compound, space group, case, functional, mean electronic relative permittivity, long-wavelength refractive index (mean over directions), birefringence (extraordinary less ordinary index), experiment
α-cristobalite silicon dioxide, P4₁2₁2, ε_biax = -0.75% in the (001) plane, DFT (PBEsol), 2.277, 1.509, -0.003, "unstrained SiO2 (P41212): electronic permittivity 2.21 (in the basal plane); unstrained SiO2 (low (α) cristobalite, P41212): refractive index 1.48 (at 589 nm, mean index); unstrained SiO2 (β-cristobalite (low), P41212): size of the birefringence 0.003 (at 589 nm)"